{"compound": "orthorhombic YSc₄N₅", "space_group": "No. 71", "system": "(010)-oriented surface, slab thickness = 9.2 Å", "method": "revTPSS", "ionization energy [eV]": 3.34}
{"compound": "In3Te4", "space_group": "R-3m", "system": "neutral Te interstitial, 28-atom cell", "method": "PBE+D3(BJ)", "density of states within about 0.4 eV of the Fermi level [states/eV per atom]": 0.337}
{"compound": "rhombohedral NiFe", "space_group": "No. 166", "method": "PET-OMat-S (machine-learned potential)", "volume [Å³/atom]": 11.2, "observed": "NiFe (P4/mmm): volume 11.49 Å³/atom (diffraction)"}
{"compound": "trigonal ordered Mg₀.₅Zn₀.₅O", "space_group": "No. 156", "system": "N_{O} center (next to 3 Mg and 1 Zn), 1 out of 18", "method": "r2SCAN meta-GGA", "net spin moment of the cell [μB]": 1, "largest spin moment on one atom [μB]": 0.522}